HSE gives CoPt7 [Fm-3m, cubic] (remark: doubtful) a c44 of 126.6 GPa, an isotropic Poisson ratio (VRH) of 0.327, a polycrystalline P-wave velocity of 4.430 km s⁻¹, an isotropic aggregate V_S of 2.248 km s⁻¹ and a Θ_D (elastic) of 304.6 K.
HSE06+D3(BJ) gives SnGe3S2Se6 [Pm, monoclinic] a volume of 21.7 A^3/atom.
rVV10 gives Ag2N2C2SO [Pm, monoclinic] (remark: doubtful) a hole conductivity effective mass (directional harmonic mean) of 0.811 m_e.
HSE predicts that MgSc2Pd3 [P4/mmm] has a ΔH_f of -1.00 eV/atom.
r2SCAN+D3(BJ) gives BaSb2O6 [C2/m] a volume of 15.9 A^3/atom. Experiment gives BaSb2O6 (P-31m) a volume of 15.59 Å³/atom (294 K, diffraction).
PET-MAD-S 1.6 (machine-learned potential) gives Ir6SiGe [I-42m, tetragonal] (+2.25% uniaxial strain along [001], other dimensions held) (remark: without LO-TO splitting) a highest Γ-point phonon frequency of 351 cm⁻¹.
r²SCAN gives CaCuAg [Imma, orthorhombic] a ρ_calc of 5.983 g/cm^3, an average nearest-neighbor distance of 2.857 Å, a unit-cell edge length a of 5.375 Å, a unit-cell parameter b of 5.677 Å, a lattice parameter c of 7.695 Å and an average Cu-site bond length (6 nearest neighbors) of 2.724 Å.
r²SCAN gives KSr2Nb3O10 [P4/mmm, tetragonal] a volume of 14.6 A^3/atom.
SevenNet-0 (machine-learned potential) gives Na2AgBi [Cmcm, orthorhombic] a bulk modulus K of 21 GPa.
r²SCAN gives CuGa2Te4 [P-42m, tetragonal] a ρ_calc of 5.729 g/cm^3, an average nearest-neighbor distance of 2.593 Å, a unit-cell edge length a of 5.753 Å, a lattice parameter c of 6.248 Å and an average Cu-site bond length (4 nearest neighbors) of 2.578 Å.
r²SCAN predicts that Ba2BiTaO6 [C2/m] (+2% biaxial strain in the (100) plane) has a strain-induced change in total energy of 10.75 meV/atom and an average of the two in-plane principal stresses (tension taken as positive) of 5.270 GPa.
vdW-DF-cx predicts that CaN2Cl2 [C2/m, monoclinic] (remark: without LO-TO splitting) has a highest Γ-point phonon frequency of 2251 cm⁻¹.
SevenNet-0 (machine-learned potential) gives ScInBiO2 [I4mm, tetragonal] a maximum phonon frequency at Γ (simulation cell) of 652.7 cm⁻¹.
GGA-PBEsol gives LiGaGeSeS3 [P1, triclinic] a computed bandgap of 2.42 eV.
non-SCC DFTB (tight binding) predicts that orthorhombic tridymite (SiO2) [C2221, orthorhombic] (+0.5% biaxial strain in the (001) plane) has a volume of 14.0 A^3/atom. Measurements on unstrained SiO2 (C2221) find a volume of 15.08 Å³/atom (diffraction).
r²SCAN predicts that Mg2CdZnTe4 [Amm2, orthorhombic] has a static dielectric constant κ of 8.9.
r2SCAN+D3(BJ)-ATM predicts that Ba3Ta2O8 [R-3m] has a mean electronic dielectric constant ε_∞ of 3.463, an orientationally averaged refractive index in the long-wavelength limit of 1.861 and an optical birefringence (extraordinary minus ordinary) of 0.031.
ωB97X gives HfZr3O8 [C222, orthorhombic] (on the lattice of HfTi3O8) a computed bandgap of 11.08 eV.
PET-OMAD-S (machine-learned potential) predicts that Sr4Pd4SbAs3 [Imm2, orthorhombic] has an isotropic aggregate V_S of 1.932 km s⁻¹ and a Θ_D (elastic) of 223.7 K.
r²SCAN gives TaV2C2 [R-3m, rhombohedral] a volume of 11.1 A^3/atom.
r²SCAN gives SrMgAgSn2 [I-4m2, tetragonal] (-3% uniaxial strain along [001]) (remark: doubtful) a strain-induced change in total energy of 6.449 meV/atom.
PET-OMat-S (machine-learned potential) predicts that TlPd5As [P4/mmm, tetragonal] has a volume of 17.0 A^3/atom.
GGA-PBEsol gives Heusler HfPd2Al [Fm-3m] a ΔH_f of -0.84 eV/atom.
optB88-vdW predicts that ZrSn2S4Se2 [P3m1, trigonal] (+1.5% uniaxial strain along [11-20]) has a volume of 24.7 A^3/atom.
HSE predicts that Mg4RhAg [P4/mmm] (at 3 GPa) has a minimum optical phonon frequency ω_min at the Γ point (imaginary modes negative) of 72.27 cm⁻¹.
r²SCAN gives Cd2ZnSeSTe [C2, monoclinic] a conduction-band effective mass of 0.11 m_e.
rev-vdW-DF2 predicts that Rb3TlCl4 [I4/mmm, tetragonal] (-3% biaxial strain in the (100) plane) has a volume of 33.5 A^3/atom.
MS0 predicts that LuNbO4 [C2/m, monoclinic] has a volume of 14.8 A^3/atom.
r²SCAN predicts that rutile SnO2 [P42/mnm, tetragonal] (+2.4% shear strain between [001] and [110]) has a strain-induced change in total energy of 2.163 meV/atom and a shear component of the stress tensor of 2.389 GPa.
HSE predicts that BaCu2SiTe3Se [Cm, monoclinic] has a computed E_g^dir of 1.219 eV and a hole conductivity effective mass (directional harmonic mean) of 0.546 m_e.
SevenNet-0 (machine-learned potential) gives Nb3VGa2C2 [P3m1, trigonal] a bulk modulus K of 166 GPa.
PET-OMat-S (machine-learned potential) predicts that TiRuNiZn [Pmmm, orthorhombic] has a bulk modulus K of 182 GPa.